Computed values

According to r²SCAN, SnSi3O8 [P2/m] (-1.5% uniaxial strain along [001]) has a calculated lowest direct band-gap energy E_dir of 4.017 eV.
At the SevenNet-l3i5 (machine-learned potential) level, DyLaNi2C4 [Amm2, no. 38] shows a mean atomic volume of 13.1 Å3/atom.
At the revTPSS level, ordered Ge0.75Si0.25O2 [P2/m, no. 10] shows a conduction-band effective mass of 0.26 mₑ.
According to CHGNet 0.3.0 (machine-learned potential), TiTaO4 [P-4m2, no. 115] has a mean atomic volume of 10.7 Å3/atom.
Experimentally, Sn (I41/amd) has a volume of 27.05 Å³/atom (diffraction). At the GFN1-xTB (tight binding) level, BC8 tin shows a mean atomic volume of 30.0 Å3/atom.
According to LDA, TiTaW2Mo4 [P4/mmm, no. 123] ((001) plane strained biaxially by +2.25%) has an electronic density of states near the Fermi level (within about 0.2 eV) of 0.579 states/eV per atom, an energy relative to the unstrained structure of 24.14 meV atom⁻¹ and a half-trace of the in-plane stress tensor (compression negative) of 11.16 GPa.
At the GGA-PBE level, NaLiB2O4 [I-4, no. 82] (pressure: 6 GPa) shows a calculated lowest direct band-gap energy E_dir of 7.151 eV.
At the GGA-PBEsol level, rock-salt HfN [Fm-3m] (at 4 GPa) (remark: without LO-TO splitting) shows an ω_max(Γ) of 523 cm⁻¹.
At the PET-MAD-S 1.6+D3(BJ) (machine-learned potential) level, WMoSe3Te [P3m1, no. 156] ((0001) plane strained biaxially by -1%) shows an energy relative to the unstrained structure of 2.447 meV atom⁻¹ and a half-trace of the in-plane stress tensor (compression negative) of -1.859 GPa.
According to PBE+D3(BJ), ordered WSe1.75S0.25 [Cm, no. 8] has a harmonic average of the effective mass of holes over crystal directions of 0.809 mₑ.
At the SevenNet-l3i5 (machine-learned potential) level, ZrNbN2 [P-6m2, no. 187] ((0001) plane strained biaxially by +1.5%) shows a mean atomic volume of 11.7 Å3/atom.
According to HSE06@PBE, PbHgTe2 [R3m, no. 160] has a calculated lowest direct band-gap energy E_dir of 1.198 eV.
At the r²SCAN level, SnGe [P63mc] shows a mean atomic volume of 28.7 Å3/atom.
At the GGA-PBEsol level, AgCu3Ni2Sn2 [Pmm2, no. 25] (uniaxial [100] strain of +1.5%, laterally clamped) shows an electronic density of states near the Fermi level (within about 0.2 eV) of 0.460 states/eV per atom, an energy relative to the unstrained structure of 1.727 meV atom⁻¹ and a uniaxial stress (+ tensile, − compressive) of 2.784 GPa.
At the GGA-PBE level, palladium monogermanide [P2_13, no. 198] (remark: doubtful: it includes the strain energy of another functional's geometry) shows a formation energy per atom of -0.34 eV per atom.
At the PBE0@PBE level, Mo4SSe5Te2 [P3m1] shows a calculated VBM–CBM gap of 1.38 eV.